## tetragonal ordered Cd0.8Hg0.2Te (I-4)
PBEsol results
bulk modulus: 42 GPa

## trigonal MnRhAsBi (P3m1)
PET-OMat-S (machine-learned potential) results
bulk modulus: 73 GPa

## ZrNb2WN4 (Cm)
MACE-MPA-0 (machine-learned potential) results
bulk modulus: 294 GPa

## c-silicon
revTPSS results
bulk modulus: 94 GPa
measured: bulk modulus 98.8 GPa (diamond)

## 1T-HfSe2 (P-3m1)
PBE+D3(BJ) results
bulk modulus: 37 GPa

## cubic barium iron niobate (Fm-3m)
PBEsol results
bulk modulus: 150 GPa

## monoclinic AlGaB2N4 (Pm)
PBE results
bulk modulus: 235 GPa

## trigonal ordered ZnSe0.5Te0.5 (P3m1)
PBEsol results
bulk modulus: 56 GPa

## orthorhombic silver manganese oxide (AgMnO2) (Cmcm)
MACE-MPA-0 (machine-learned potential) results
bulk modulus: 100 GPa

## CaFeCO2 (P4/mmm)
SevenNet-0 (machine-learned potential) results
bulk modulus: 167 GPa

## orthorhombic scandium aluminate (Imma)
SevenNet-0 (machine-learned potential) results
bulk modulus: 210 GPa
measured: ScAlO3 (Pnma): bulk modulus 218 GPa (isothermal equation of state from diffraction to 5.2 GPa)

## hexagonal scandium rhenium carbide (ScReC2) (P63/mmc)
PET-OMat-S (machine-learned potential) results
bulk modulus: 263 GPa

## B2 YAu (Pm-3m)
PET-OMAD-S (machine-learned potential) results
bulk modulus: 89 GPa

## Cd2SeTe (P3m1)
bond-order (force field) results
bulk modulus: 43 GPa

## hexagonal ordered Si0.5Sn0.5 (P63mc)
GFN1-xTB (tight binding) results
bulk modulus: 63 GPa

## hexagonal potassium cadmium zinc arsenide (K2CdZnAs2) (P-6m2)
PBEsol results
bulk modulus: 31 GPa

## rock-salt VN (Fm-3m), on the lattice of VC
PBEsol results
bulk modulus: 304 GPa
measured: VN (B1, Fm-3m): bulk modulus 268 GPa (film on MgO substrate, may not reflect bulk value)

## rhombohedral TiSiC2 (R3m)
PET-MAD-S 1.6 (machine-learned potential) results
bulk modulus: 181 GPa

## trigonal Al2Ga6PAs7 (P3m1)
MACE-MPA-0 (machine-learned potential) results
bulk modulus: 72 GPa

## rhombohedral NaSbSe2 (R-3m), constrained to the NaAsSe2 lattice
r²SCAN results
bulk modulus: 66 GPa

## triclinic yttrium scandium indium nitride (YSc2In2N5) (P-1)
PBEsol results
bulk modulus: 186 GPa

## pyrite-type germanium dioxide, constrained to the RuO2 lattice
PET-OMat-S (machine-learned potential) results
bulk modulus: 161 GPa
measured: unstrained GeO2 (amorphous): bulk modulus 23.9 GPa

## orthorhombic intermetallic MnFe2Co3 (Pmmm)
MEAM (force field) results
bulk modulus: 194 GPa

## trigonal intermetallic AgCuSn2 (P-3m1)
SevenNet-0 (machine-learned potential) results
bulk modulus: 74 GPa